formula, space group, system, theory, volume [A^3/atom], measured
CsCl-type GaCo, -, -, LDA, 11.2, volume 11.98 Å³/atom (diffraction)
cubic cesium telluride, "Fm-3m, No. 225", -, PET-MAD-S 1.6 (machine-learned potential), 59.3, -
Ta3Nb2VN6, P-6, -0.5% uniaxial strain along [0001], PET-OMAD-S (machine-learned potential), 10.9, -
orthorhombic In2TeS, "Fmmm, No. 69", "(010) biaxial strain, ε = +1%", SevenNet-l3i5 (machine-learned potential), 31.0, -